Simulation summary

When a sheet of NbReS4 is calculated with SevenNet-0 (machine-learned potential), the formation energy per atom is -0.68 eV/atom.

When CdZn4Se5 in I-4m2 is calculated with PW91 (remark: doubtful: it includes the strain energy of another functional's geometry), the formation energy per atom is -0.69 eV/atom.

We ran DFT-PBE on Ag2Cu3InSn2 in Pm, no. 6 and found that its formation energy per atom is 0.06 eV/atom.

When Al2NP in P-4m2, no. 115 is calculated with DFT-PBE, the formation energy per atom is -0.71 eV/atom.

We ran DFT-PBEsol on Al2AsP in Cc, no. 9 and found that its formation energy per atom is -0.50 eV/atom.

When Ti2Sn in P63/mmc is calculated with RPBE (remark: doubtful: it includes the strain energy of another functional's geometry), the formation energy per atom is -0.26 eV/atom.

We ran DFT (LDA) on CNb2Si in R-3m, no. 166 and found that its formation energy per atom is -0.50 eV/atom.

In experiments on SrSi2 (I41/amd), the formation enthalpy is -120.9 kJ/mol, or -0.4177 eV/atom (298 K, Knudsen effusion mass spectrometry and weight loss). We ran DFT-PBE on strontium disilicide in I4/mmm, no. 139 and found that its formation energy per atom is 0.10 eV/atom.

When N3Sc2Y in Immm, no. 71 is calculated with DFT-PBEsol, the formation energy per atom is -1.97 eV/atom.

We ran MACE-MPA-0 (machine-learned potential) on FeAu2Ni4 in R-3m and found that its formation energy per atom is 0.21 eV/atom.

Experimentally, ClLiO3 (phase not stated) has a formation enthalpy of -369 kJ/mol (298 K). We ran MACE-MPA-0 (machine-learned potential) on ClLiO3 in Pnma, no. 62 and found that its formation energy per atom is -0.84 eV/atom.

When CuSiO3 in Pmn21 is calculated with DFT-PBE, the formation energy per atom is -1.66 eV/atom.